First-principles data

- AgInTe2 (I-42d): r2SCAN+rVV10 Pugh ratio (K/G) 3.27, vl 3.25 km/s, transverse elastic wave velocity vt 1.52 km/s, average elastic wave velocity vm 1.71 km/s, T_Debye 158 K, minimum lattice thermal conductivity 0.34 W/(m K) [experiment: longitudinal speed of sound = 3.12 km/s (at room temperature, by ultrasonic pulse-echo, on a polycrystal), transverse speed of sound = 1.504 km/s (polycrystal, 295 K, ultrasonic pulse-echo), mean speed of sound = 1.704 km/s (polycrystal), Debye temperature = 156 K (chalcopyrite, calorimetric, 0 K value, low-temperature specific heat)]
- Sc4RuZn3 (P4/mmm, tetragonal): DFT-r2SCAN (remark: metallic, and in good metals electrons carry most of the heat) Pugh ratio (K/G) 1.75, vl 5.50 km/s, transverse elastic wave velocity vt 3.13 km/s, average elastic wave velocity vm 3.48 km/s, T_Debye 396 K, minimum lattice thermal conductivity 0.95 W/(m K)